Task: estimate the DFT-PBEsol result for a substitutional Na impurity at the Zr site (NaZr) in t-ZrO₂ (1 in 8).
Answer: calculated max. energy gap near EF 3.667 eV and calculated highest occupied to lowest unoccupied eigenvalue gap 0.000 eV
In experiments on undoped ZrO2 (tetragonal, P42/nmc), the band gap is 5.8 eV.

Task: estimate the DFT (LDA) result for neutral F in an interstitial position (Fᵢ) in monoclinic MnMg₅S₆ [C2/m] (36-atom cell).
Answer: calculated max. energy gap near EF 0.553 eV and calculated highest occupied to lowest unoccupied eigenvalue gap 0.260 eV

Q: What does DSH give for a neutral vacancy on the Zn sublattice (VZn) (site 1 of 2) in rhombohedral Zn₆MgO₇ [R3] (28-atom cell) (remark: doubtful)?
A: The calculated max. energy gap near EF is 1.691 eV.

Q: What does r²SCAN+rVV10 give for rhombohedral HgCd₄STe₄ [R3m]?
A: The calculated max. energy gap near EF is 0.333 eV and the calculated highest occupied to lowest unoccupied eigenvalue gap is 0.333 eV.

Q: What does M06-SX give for a substitutional Zr impurity at the Sn site (ZrSn) in ilmenite SnCdO₃ (25% Zr)?
A: The calculated max. energy gap near EF is 3.596 eV and the calculated highest occupied to lowest unoccupied eigenvalue gap is 3.596 eV.
When undoped SnCdO3 (ilmenite, R-3) is measured, the band gap is 3.07 eV.

Task: estimate the DFT-HSE06 result for orthorhombic Sn₂GeSi [I2₁2₁2₁].
Answer: calculated max. energy gap near EF 0.315 eV and calculated highest occupied to lowest unoccupied eigenvalue gap 0.315 eV

Q: What does DFT-HSE06 give for InGaPSb [Cm]?
A: The calculated max. energy gap near EF is 0.394 eV and the calculated highest occupied to lowest unoccupied eigenvalue gap is 0.394 eV.

Task: estimate the DFT-r2SCAN result for a neutral Ag-on-Sc antisite defect (AgSc) in monoclinic SnAg₂Sc₂S₆ [C2/m] (33-atom cell).
Answer: calculated max. energy gap near EF 0.654 eV and calculated highest occupied to lowest unoccupied eigenvalue gap 0.000 eV

Q: What does mBEEF give for a substitutional Sb impurity at the Se site (SbSe) (site 2 of 5) in trigonal Zn₂Cd₆Se₅Te₃ [P3m1] (1 in 15) (remark: doubtful: the moment doesn't fit the electron count, so bands are partly filled on this k-mesh)?
A: The calculated max. energy gap near EF is 0.633 eV and the calculated highest occupied to lowest unoccupied eigenvalue gap is 0.000 eV.

Task: estimate the DFT-HSE06 result for Na substituting for Ba in BaSnO3 [Imma] (1 in 6).
Answer: calculated max. energy gap near EF 2.700 eV and calculated highest occupied to lowest unoccupied eigenvalue gap 0.000 eV
As measured, undoped BaSnO3 (perovskite, Pm-3m) has a band gap of 3.1 eV.

Q: What does HISS give for a substitutional Sb impurity at the P site (SbP) (site 2 of 2) in monoclinic HgP₂ [Cm] (1 in 24)?
A: The calculated max. energy gap near EF is 0.779 eV and the calculated highest occupied to lowest unoccupied eigenvalue gap is 0.779 eV.

Q: What does DFT-PBEsol give for cubic ZnUBa₂O₆ [Fm-3m]?
A: The calculated max. energy gap near EF is 1.738 eV and the calculated highest occupied to lowest unoccupied eigenvalue gap is 1.738 eV.

Task: estimate the DFT-PBEsol result for monoclinic AlGa₄N₃P₂ [C2].
Answer: calculated max. energy gap near EF 1.356 eV and calculated highest occupied to lowest unoccupied eigenvalue gap 1.356 eV

Q: What does DFT-HSE06 give for a neutral S vacancy in KCuS [P63/mmc] (24-atom cell)?
A: The calculated max. energy gap near EF is 1.888 eV and the calculated highest occupied to lowest unoccupied eigenvalue gap is 1.888 eV.

Task: estimate the DFT-HSE06 result for a neutral Tl interstitial in KScTl2I6 [R3] (30-atom cell).
Answer: calculated max. energy gap near EF 2.554 eV, calculated highest occupied to lowest unoccupied eigenvalue gap 0.112 eV, total magnetic moment per cell 1 Bohr magnetons and maximum site-projected spin moment 0.757 Bohr magnetons

Task: estimate the DFT-HSE06 result for tetragonal NbAsO₅ [P4/n].
Answer: calculated max. energy gap near EF 4.839 eV and calculated highest occupied to lowest unoccupied eigenvalue gap 4.839 eV

Q: What does ωB97X give for scheelite-type ZrSiO₄?
A: The calculated max. energy gap near EF is 11.46 eV and the calculated highest occupied to lowest unoccupied eigenvalue gap is 11.46 eV.
In experiments on ZrSiO4 (amorphous), the band gap is 6.0 eV.

Task: estimate the AM05 result for a neutral Y-on-In antisite (site 2 of 3) in YSc4In3N8 [Pm] (32-atom cell).
Answer: calculated max. energy gap near EF 1.030 eV and calculated highest occupied to lowest unoccupied eigenvalue gap 1.030 eV

Q: What does DFT-r2SCAN give for a substitutional As impurity at the S site (AsS) (site 2 of 3) in hexagonal CuY₃SiS₇ [P6₃] (1 in 14)?
A: The calculated max. energy gap near EF is 1.273 eV and the calculated highest occupied to lowest unoccupied eigenvalue gap is 0.113 eV.

Q: What does DFT-HSE06 give for CaZnO2 [P3121]?
A: The calculated max. energy gap near EF is 4.045 eV and the calculated highest occupied to lowest unoccupied eigenvalue gap is 4.045 eV.

Task: estimate the mTASK result for a neutral vacancy on the Nb sublattice (VNb) in triclinic Pt₅Nb₄Ge₅ [P1] (28-atom cell).
Answer: calculated max. energy gap near EF 0.384 eV and calculated highest occupied to lowest unoccupied eigenvalue gap 0.000 eV

Q: What does r²SCAN+rVV10 give for triclinic MoW₃Se₅Te₃ [P1]?
A: The calculated max. energy gap near EF is 0.998 eV and the calculated highest occupied to lowest unoccupied eigenvalue gap is 0.998 eV.

Q: What does DFT-HSE06 give for hexagonal Zn₂Sr₂Sb₂O [P6₃/mmc]?
A: The calculated max. energy gap near EF is 1.150 eV and the calculated highest occupied to lowest unoccupied eigenvalue gap is 1.150 eV.

Task: estimate the MS0 result for a neutral vacancy on the Al sublattice (VAl) (site 1 of 2) in monoclinic NbTaAl₂O₈ [Cm] (36-atom cell).
Answer: calculated max. energy gap near EF 2.762 eV and calculated highest occupied to lowest unoccupied eigenvalue gap 0.882 eV

Q: What does r²SCAN+D3(BJ) give for a substitutional As impurity at the Se site (AsSe) (site 1 of 4) in triclinic YPSe₄ [P-1] (1 in 16)?
A: The calculated max. energy gap near EF is 1.054 eV and the calculated highest occupied to lowest unoccupied eigenvalue gap is 0.000 eV.

Task: estimate the DFT-HSE06 result for a neutral N interstitial in Ga5AlN4P2 [R3] (24-atom cell).
Answer: calculated max. energy gap near EF 1.464 eV, calculated highest occupied to lowest unoccupied eigenvalue gap 1.464 eV, total magnetic moment per cell 1 Bohr magnetons and maximum site-projected spin moment 0.378 Bohr magnetons

Task: estimate the DFT-HSE06 result for a substitutional Cl impurity at the Br site (ClBr) in a sheet of ZrS₂Br₂ (3.57% Cl).
Answer: calculated max. energy gap near EF 2.519 eV and calculated highest occupied to lowest unoccupied eigenvalue gap 2.519 eV

Q: What does DFT-HSE06 give for Pb substituting for Sr (6-fold site) in Sr2MoO5 [C2/m] (1 in 8)?
A: The calculated max. energy gap near EF is 4.083 eV and the calculated highest occupied to lowest unoccupied eigenvalue gap is 4.083 eV.

Task: estimate the DFT-HSE06 result for cubic Sn₂Nd₂O₇ [Fd-3m].
Answer: calculated max. energy gap near EF 4.485 eV, calculated highest occupied to lowest unoccupied eigenvalue gap 4.485 eV and maximum site-projected spin moment 2.883 Bohr magnetons
In the lab, it shows a band gap of 3.5 eV (pyrochlore) and an ordered moment of 1.708 μB (pyrochlore, powder, for Nd, 0.06 K, quoted from earlier experiment).

Q: What does DD-RSH-CAM give for Mg5ZnN4 [Pmmn]?
A: The calculated max. energy gap near EF is 2.530 eV and the calculated highest occupied to lowest unoccupied eigenvalue gap is 2.530 eV.

Task: estimate the DFT-PBEsol result for a substitutional As impurity at the Se site (AsSe) (site 2 of 3) in monoclinic Cd₆S₂Se₃Te [Cm] (1 in 9).
Answer: calculated max. energy gap near EF 0.284 eV and calculated highest occupied to lowest unoccupied eigenvalue gap 0.000 eV

Q: What does DFT-r2SCAN give for P substituting for O (site 5 of 5) in H2CuSeO5 [P-1] (1 in 20)?
A: The calculated max. energy gap near EF is 0.973 eV and the calculated highest occupied to lowest unoccupied eigenvalue gap is 0.577 eV.